Simulation summary

orthorhombic CuSiO₃ (space group Pmma, no. 51), Li dopant on a Si site, 12.5% Li by HLE16 (remark: not the ground state; doubtful: the moment doesn't fit the electron count, so bands are partly filled on this k-mesh) → theoretical HOMO-LUMO gap 0.000 eV
rhombohedral Y₈As₃PS₃ (space group R3̄m, no. 166), neutral P self-interstitial, 30-atom cell by HISS → density of electronic states g(E) within roughly 0.4 eV on either side of the Fermi level 0.277 states/eV per atom
2H-CdI₂ (space group P3̄m1, no. 164), free-standing 2D crystal, 1 layer by PBE0@PBE → E_vac − E_CBM 3.21 eV
trigonal Ba₃Ta₂TiO₉ (space group P3̄m1, no. 164), S dopant on an O site (next to 2 Ta), 1 in 27 by DFT-r2SCAN → density of electronic states g(E) within roughly 0.4 eV on either side of the Fermi level 0.257 states/eV per atom
B20 RuGe (space group P2₁3, no. 198), Os dopant on a Ru site, 1 in 16 by DFT-HSE06 → theoretical largest gap near EF 0.628 eV, theoretical HOMO-LUMO gap 0.628 eV [experiment: undoped RuGe (B20 cubic, P213): band gap = 0.15 eV (ceramic, electrical resistivity)]
tetragonal HfTiIr₄Zn₂ (space group P4/mmm, no. 123), neutral Ti antisite on the Ir site, 32-atom cell by DFT-HSE06 → density of electronic states g(E) within roughly 0.4 eV on either side of the Fermi level 0.160 states/eV per atom
cubic Y₂NiZn (space group Fm3̄m, no. 225), Pt dopant on a Ni site, 1 in 8 by DFT-r2SCAN → unit-cell edge length a 6.943 Å, doped-site bond distance d_avg, averaged over the 8 nearest neighbours 3.026 Å, change in average atomic volume 0.587 %
inverse Heusler Fe₂CoAl(1 1 0) surface, 9.9 Å film by optB88-vdW → density of electronic states g(E) within roughly 0.2 eV on either side of the Fermi level 0.903 states/eV per atom, spin polarization near the Fermi level -43.81 %, max. atomic spin moment ms 2.584 μB